Simulation summary

r2SCAN gives Ti3NiTe6 (P-31c, trigonal) a largest atomic magnetic moment of 0.75 Bohr magnetons, a net magnetization of 0.01 T and an abs(P(E_F)) of 55 %.

r2SCAN predicts that AlPdLu (P-62m, hexagonal) has a magnetic moment per atom of 0.00 Bohr magnetons per atom.

r2SCAN gives W3V (Fm-3m, cubic) a shear modulus μ of 125 GPa and an elastic modulus of 327 GPa.

r2SCAN predicts that K2LaNpO6 (Fm-3m) has an atomic volume of 16.9 Å³ per atom.

PBE predicts that LuK3Cl6 (P2_1/c, monoclinic) has a theoretical band gap E_g of 5.13 eV.

r2SCAN+U gives Fe2Ca7O10 (P-3m1, trigonal) a theoretical band gap E_g of 1.76 eV.

r2SCAN+rVV10 gives Sn2AcBr7 (P2_1/m, monoclinic) a formation energy of -1.45 eV atom⁻¹.

PBE predicts that HfLu2O4Br2 (I4/mmm, tetragonal) has a ρ_calc of 7.47 g/cm³, an energy relative to competing phases of 54 meV/atom and a cohesive energy of 6.32 eV atom⁻¹.

r2SCAN predicts that PbSn3 (P-6m2) has a ρ_calc of 7.51 g/cm³, an energy relative to competing phases of 184 meV/atom, a cohesive energy of 2.97 eV atom⁻¹ and a N(E_F) of 0.49 per eV per atom.

r2SCAN predicts that Fe2LiKO4 (P6_322, hexagonal) has a magnetic moment per atom of 0.00 Bohr magnetons per atom.

r2SCAN+U predicts that CrK2I4F (P4/mmm, tetragonal) has a largest atomic magnetic moment of 2.68 Bohr magnetons, a net magnetization of 0.00 T and an energetic preference for ferromagnetism over the lowest-lying alternative ordering of -11 meV per magnetic atom.

r2SCAN+rVV10 gives CdCsSb (Cmcm, orthorhombic) an atomic volume of 36.3 Å³ per atom.

r2SCAN with spin-orbit coupling, self-consistent predicts that molysite (FeCl3) has a MAE per unit volume K in r2SCAN with self-consistent spin-orbit coupling of -0.17 MJ/m³ and a MAE per magnetic atom (r2SCAN, self-consistent) of -0.100 meV.

r2SCANh predicts that HgSO4 (I4_1/amd, tetragonal) has an atomic volume of 13.1 Å³ per atom. In experiments on HgSO4 (Pmn21), the volume is 12.59 Å³/atom (diffraction).

r2SCAN predicts that La5Cr3Tc3O18 (Cm) has a magnetic moment per atom of 0.00 Bohr magnetons per atom.

r2SCAN0 gives cubic ZrMgF6 a theoretical band gap E_g of 10.57 eV.